Simulation summary

Within HSE06@PBE, tin zinc oxide (SnZnO₂) [P4/nmm, #129] is found to have a calculated electronic band gap of 1.89 eV.

AlB₃N₄ [Pmm2, #25] was studied in DFT (r2SCAN), where its calculated electronic band gap equals 2.98 eV.

the Pt-Cu compound PtCu [Cmmm, #65] (pressurized to 12 GPa) was studied in DFT (r2SCAN), where its calculated electronic band gap equals 0.00 eV.

Within DFT-PBE, NaGaSi2O6 [C2/c] (+1.5% uniaxial strain along [010]) is found to have a calculated electronic band gap of 4.10 eV.

titanium vanadium oxide (TiVO₄) [I4̄m2, #119] (uniaxially strained by +3.6% along [001]) was studied in hybrid DFT (HSE06), where its calculated electronic band gap equals 0.00 eV.

Within PBE+U, HfO2 [P42/nmc] is found to have a calculated electronic band gap of 4.65 eV. Measurements on HfO2 (monoclinic, P21/c) find a band gap of 5.7 eV.

Within PBE+D3(BJ), ordered SnS₁.₅Se₀.₅ [Cm, #8] ((100) biaxial strain, ε∥ = +1.5%, ε⊥ = 0) is found to have a calculated electronic band gap of 0.91 eV.

Cu2CdSnO4 [P-3m1] (at 2 GPa) was studied in DFT-PBE, where its calculated electronic band gap equals 0.00 eV.

tungsten sulfide (WS₂) [P6₃/mmc, #194] ((0001) biaxial strain, ε∥ = +1.6%, ε⊥ = 0) was studied in DFT (LDA), where its calculated electronic band gap equals 0.82 eV. Experiment gives unstrained WS2 (P63/mmc) a band gap of 1.49 eV (scanning tunnelling spectroscopy).

Within GW (G₀W₀@PBEsol), ScBN₂ [P3m1, #156] (with the lattice vectors of AlBN₂) is found to have a calculated electronic band gap of 3.12 eV.

Within DFT-PBE, tin bismuth selenide (SnBi₂Se₄) [I4̄m2, #119] is found to have a calculated electronic band gap of 0.00 eV.

Within TASK, TaSbSe5 [Pm] (at 2 GPa) is found to have a calculated electronic band gap of 0.00 eV.